DFT results

crystal, symmetry, system, method, volume per atom [A^3/atom], observed
La2AuCuSe4, "Pma2, orthorhombic", -2.4% (001) biaxial strain, DFT (PBEsol), 22.9, -
ordered Sn0.75Ge0.25O2, "R-3, rhombohedral", -, rigid-ion Morse (force field), 10.5, -
NaLaZr2O6, "P4/mmm, tetragonal", under 4 GPa, SevenNet-0 (machine-learned potential), 14.1, -
RuWO5, "I4mm, tetragonal", -, DFT (PBEsol), 16.8, -
Ga3Al3N4P2, "Cm, monoclinic", -, PET-MAD-S 1.6 (machine-learned potential), 13.5, -
Lu4IrAuAg2, "R-3m, rhombohedral", -, vdW-DF-cx, 20.5, -
Zn3S2Te, "P3m1, trigonal", -, SevenNet-0 (machine-learned potential), 23.2, -
rhombohedral BiAlO3, -, -1.5% (0001) biaxial strain, DFT (PBEsol), 10.7, -
BaMo6S8, R-3, -, PET-OMat-S (machine-learned potential), 20.2, "volume = 19.54 Å³/atom (177 K, diffraction)"
CoPdSi2, "P21, monoclinic", -, r2SCAN meta-GGA, 12.2, -
α-LiAlO2, -, -2.4% (0001) biaxial strain, DFT (PBEsol), 7.7, unstrained LiAlO2 (P41212): volume = 10.52 Å³/atom (diffraction)
BaSrTi2O6, "Cm, monoclinic", +1.5% (001) biaxial strain, MACE-MPA-0 (machine-learned potential), 13.1, -